Calculated properties

[WC] tr3-CaSi₂: N(E) within ~0.2 eV of EF = 0.287 states/eV per atom, mean Fermi speed = 4.032 10⁵ m/s
[PBEsol] ScZnInO4 (R3m), neutral O interstitial, under +3% of biaxial strain in the (0001) plane, 28-atom cell: largest displacement magnitude among host-lattice atoms = 0.807 Å
[PBE+rVV10L] HfZr₃C₃N (C2/m): N(E) within ~0.4 eV of EF = 0.202 states/eV per atom
[PBE+D3(BJ)] 1T-PtSe₂ (P3̄m1), point defect Cl_{Se}, -2% biaxial strain in the (0001) plane, 1/18 doping: N(E) within ~0.4 eV of EF = 0.300 states/eV per atom
[r2SCAN] YCu (Pm3̄m), (110) face, 9.8 Å thick film: N(E) within ~0.2 eV of EF = 0.824 states/eV per atom
[RPBE] Ga4Al4N2As5P (Cm) (remark: doubtful: it includes the strain energy of another functional's geometry): formation energy from the elements = -0.42 eV atom⁻¹
[r2SCAN+rVV10] Sn₂S₃Se (Pm), 2D sheet, 2 ML: computed direct band gap = 1.365 eV
[vdW-DF-cx] Fe₄Pt₅Ni₇ (Cmm2), point defect Ir_{Pt} (site 4 of 4), x_Ir = 20%: N(E) within ~0.4 eV of EF = 0.994 states/eV per atom, spin polarization ratio near the Fermi energy = -35.07 %, highest spin magnetic moment among all atomic sites = 3.064 μB
[PBEsol] HfTiSi2 (Pmn21), (100) surface, 3.7 Å film: work function φ = 4.21 eV
[MEAM (force field)] B1 TiC, (110) face, 19.9 Å thick film: surface formation energy = 3.78 J/m² [experiment: TiC (Fm-3m): mean surface energy 1.19 J/m² (polycrystal)]
[MACE-MPA-0+D3(BJ) (machine-learned potential)] orthorhombic NaO₄Cl (Cmcm), neutral point defect v_{O} (site 2 of 2), relative to the pure elements, supercell of 36 atoms: defect formation energy = 0.58 eV
[r2SCAN] Ni₃Sn₃Bi (Cm), (010) face, 4.1 Å thick film: surface formation energy = 0.90 J/m²
[PBEsol] AlInGaPSb₂ (C222₁): unit-cell edge length a = 6.041 Å, length of lattice vector b = 18.06 Å, lattice parameter c = 6.034 Å, volumetric mass density = 4.905 g/cm³, mean nearest-neighbor separation = 2.556 Å, minimum interatomic distance = 2.415 Å
[GFN1-xTB (tight binding)] GaAl₄P₅ (I4̄): θD from elastic constants = 447.4 K
[r2SCAN] AgCuIn₂S₄ (I4̄), (100) face, 11.2 Å thick film (remark: doubtful: it includes the strain energy of another functional's geometry): surface formation energy = 0.89 J/m²
[PBEsol] Ti3GeO8 (P2): mean electronic dielectric constant ε∞ = 6.806
[LDA] CoNiCu₂ (P4mm), point defect Ir_{Cu} (next to 8 Cu and 4 Ni), -3.6% biaxial strain in the (001) plane, 1/18 doping: N(E) within ~0.4 eV of EF = 0.877 states/eV per atom, spin polarization ratio near the Fermi energy = -43.67 %, net spin magnetic moment per cell = 17.89 μB, highest spin magnetic moment among all atomic sites = 1.559 μB
[PET-OMat-S (machine-learned potential)] ThNi₂Ge₂ (I4/mmm), point defect Pb_{Ge}, biaxially strained by +0.75% in the ordered crystal's own (001) plane, 1 out of 10: substitution energy E_sub = 1.48 eV
[r2SCAN] NbVO₅ (Pmn2₁), (100) face, 7.4 Å thick film: electron affinity (EA) = 4.97 eV
[r2SCAN] Heusler LiPd₂Ga, (110) face, 10.5 Å thick film (remark: doubtful: it includes the strain energy of another functional's geometry): surface formation energy = 1.13 J/m²
[PBEsol] TiIrO4 (Cmmm), (100) surface, 9.6 Å film: N(E) within ~0.2 eV of EF = 0.622 states/eV per atom
[PBE] Sc₂InGaN₄ (Pmm2): computed VBM–CBM gap = 1.59 eV
[vdW-DF-cx] YCl₃ (C2/m) (remark: doubtful): conduction-band effective mass = 1.29 m_0
[optB88-vdW] TiS (P6̄m2), (112̄0) face, 6.5 Å thick film (remark: doubtful: it includes the strain energy of another functional's geometry): surface formation energy = 1.81 J/m²
[PBEsol] CdHgTeSe (Pm): cell volume per atom = 31.5 Å³ per atom
[PBE] CoPd₃Ge₂Si₂ (Pm): formation energy from the elements = -0.45 eV atom⁻¹
[PBEsol] Sc₂Pt₃Si₂ (Pbam): unit-cell edge length a = 6.338 Å, length of lattice vector b = 8.665 Å, lattice parameter c = 4.029 Å, volumetric mass density = 10.98 g/cm³, mean nearest-neighbor separation = 2.518 Å, minimum interatomic distance = 2.395 Å [experiment: a = 6.349, b = 8.68, c = 4.032 Å (298 K, diffraction, on the paper's own axes)]
[rev-vdW-DF2] graphite (C) (P6₃/mmc), neutral point defect v_{C} (site 1 of 2), 36 atoms per supercell: average outward displacement of the defect's nearest neighbors = 0.039 Å, largest displacement magnitude among host-lattice atoms = 0.039 Å
[PBE+D3] In₅P₃Sb₂ (I4̄m2), (100) face, 8.7 Å thick film: E_vac − E_VBM = 4.53 eV
[PBE] Zn2SiGeP4 (I-4): formation energy from the elements = -0.28 eV atom⁻¹
[PBE] Fe (Fm3̄m), (111) face, 7.9 Å thick film (remark: doubtful): N(E) within ~0.2 eV of EF = 2.440 states/eV per atom
[PBE] MgHgZn3S5 (Cm), neutral Zn vacancy (site 1 of 3), 30-atom cell (remark: doubtful: the moment doesn't fit the electron count, so bands are partly filled on this k-mesh): net spin magnetic moment per cell = 0.997 μB, highest spin magnetic moment among all atomic sites = 0.131 μB